formula & symmetry & case & theory & remark & result & measured \\
\hline
rock-salt EuTe & Fm$\bar{3}$m & - & MACE-MPA-0 (machine-learned potential) & - & VRH shear modulus G 24.42 GPa; Young's modulus (Voigt–Reuss–Hill average) 60.53 GPa; elastic stiffness coefficient c$_{11}$ 94.81 GPa; elastic stiffness coefficient c$_{12}$ 10.67 GPa; elastic stiffness coefficient c$_{44}$ 16.68 GPa; ν$_{VRH}$ 0.239 & C11 = 93.6 GPa (77.6 K), C12 = 6.7 GPa (single crystal, 77.6 K, ultrasonic velocities), C44 = 16.3 GPa (77.6 K) \\
rhombohedral ScInN$_{2}$ & R$\bar{3}$m & - & LDA & - & calculated minimum direct band gap 2.749 eV & - \\
cubic BeSO$_{4}$ & F$\bar{4}$3m & - & r2SCAN & - & atomic volume 14.7 Å³ per atom & BeSO4 (I-4): volume = 11.59 Å³/atom (diffraction) \\
tetragonal CdMg$_{3}$O$_{4}$ & P$\bar{4}$m2 & - & PET-OMat-S (machine-learned potential) & without LO-TO splitting & highest optical phonon frequency at Γ 602 cm⁻¹ & - \\
PdPt3 & Pmmm & - & EAM (force field) & - & atomic volume 14.9 Å³ per atom & - \\
zinc-blende CdTe & F$\bar{4}$3m & - & GW (G0W0 from LDA) & - & calculated energy gap 1.16 eV & band gap = 1.5 eV (bulk) \\
rhombohedral MgZnO$_{2}$ & R3m & - & PBE & - & lattice parameter a 3.270 angstrom; c-axis length 15.91 angstrom; crystal density 4.114 g/cm^3; mean nearest-neighbor separation 1.991 angstrom; shortest Zn–X distance (X any atom) 2.001 angstrom & - \\
Fe3Co2Mn & P-3m1 & +2% biaxial strain in the (10-10) plane & r2SCAN & - & electronic DOS in a window of about ±0.2 eV centered on the Fermi energy 0.608 states/eV per atom; spin polarisation near the Fermi level -53.42 %; maximum site-projected spin moment 2.950 Bohr magnetons & - \\
monoclinic HfSnS$_{4}$ & P2/m & - & PBE+D3(BJ) & - & formation enthalpy -1.06 eV/atom & - \\
orthorhombic PbSnTe$_{2}$ & Pmma & biaxially strained by +1% in the (001) plane & WC & doubtful & electronic DOS in a window of about ±0.2 eV centered on the Fermi energy 0.097 states/eV per atom & - \\
rhombohedral Gd$_{3}$InO$_{6}$ & R$\bar{3}$ & - & PBE+U & - & calculated E$_{g}$ sampled on the k-grid (possibly larger than the full-zone gap, set to 0 when less than 0.1 eV) 3.27 eV & - \\
trigonal Ge$_{5}$C$_{3}$ & P3m1 & - & PET-OMat-S (machine-learned potential) & - & bulk elastic modulus 108 GPa & - \\